GePt2SiTi2 (R3m) (-2% biaxial strain in the (0001) plane) was studied in DFT (PBEsol), where its V/N equals 16.5 Å^3/atom.
Within MACE-MPA-0 (machine-learned potential), AlB2-type calcium disilicide (P6/mmm) (at 2.5 GPa) is found to have a V/N of 19.6 Å^3/atom. Experimentally, CaSi2 (P-3m1) at ambient pressure has a volume of 22.25 Å³/atom (diffraction).
SnGe3C6 (I-4m2) was studied in r2SCAN+rVV10+SOC, where its V/N equals 11.4 Å^3/atom.
FeTe (iron telluride) (P63/mmc) was studied in DFT (r2SCAN), where its V/N equals 20.0 Å^3/atom. As measured, it has a volume of 17.67 Å³/atom (diffraction).
BaMgZrSe4 (barium magnesium zirconium selenide) (P4/nbm) (+1.6% biaxial strain in the (001) plane) was studied in DFT (r2SCAN), where its V/N equals 33.5 Å^3/atom.
NaLi2BiBr6 (R-3) (+0.75% biaxial strain in the (0001) plane) was studied in PBEsol+D3, where its V/N equals 27.2 Å^3/atom.
Within PET-MAD-S 1.6 (machine-learned potential), K2SnZn2Te4 (potassium tin zinc telluride) (C2/m) is found to have a V/N of 32.7 Å^3/atom.
Y6Pd2Li3Ag (I4mm) was studied in MACE-MPA-0 (machine-learned potential), where its V/N equals 23.9 Å^3/atom.
Within r2SCANh, Cd4HgSeTe4 (R3m) is found to have a V/N of 33.7 Å^3/atom.
Mo2SSe7W2 (Cm) (-0.5% uniaxial strain along [001]) was studied in r2SCAN+D3(BJ), where its V/N equals 20.1 Å^3/atom.
Within r2SCAN+SOC, Ta3Ru4Cu intermetallic (Pmmm) is found to have a V/N of 15.0 Å^3/atom.
TiNb2Al9 intermetallic (Fmmm) (at 7.5 GPa) was studied in optPBE-vdW, where its V/N equals 15.2 Å^3/atom.